Calculated properties

As measured, V3O5 (P21/c) has a volume of 10.41 Å³/atom (diffraction). r2SCAN+U predicts that trivanadium pentoxide (space group P2₁/c) has a volume of 11.2 Å³ per atom.

Experiment gives Na2ZrF6 (P21/c) a volume of 13.34 Å³/atom (diffraction). DFT-PBE predicts that sodium hexafluorozirconate (space group P4₂/mnm) has a volume of 15.5 Å³ per atom.

DFT (r2SCAN) gives K₂MnTiSe₄ (space group I4̄) a volume of 30.8 Å³ per atom.

DFT (r2SCAN) predicts that YUO₄ (space group I4₁/amd) has a volume of 12.6 Å³ per atom.

r2SCAN+U gives Sm₂FeSbO₇ (space group Imma) a volume of 12.7 Å³ per atom.

DFT (r2SCAN) gives BeHfN₂ (space group P2₁/c) a volume of 9.8 Å³ per atom.

DFT (r2SCAN) gives tristrontium tungstate (space group R3̄) a volume of 14.9 Å³ per atom.

r2SCAN+U predicts that Fe7O9F3 (space group P1) has a volume of 10.8 Å³ per atom.

r2SCAN+rVV10 gives Be₄Si₂O₇(OH)₂·H₂O (space group Imm2) a volume of 8.3 Å³ per atom.

DFT (r2SCAN) gives Mg₇Rh (space group Im3̄m) a volume of 19.4 Å³ per atom.

hybrid DFT (HSE06) gives Be₂PN₃ (space group Cmc2₁) a volume of 7.7 Å³ per atom.

DFT-PBE gives YHfFe4 (space group F-43m) a volume of 15.1 Å³ per atom.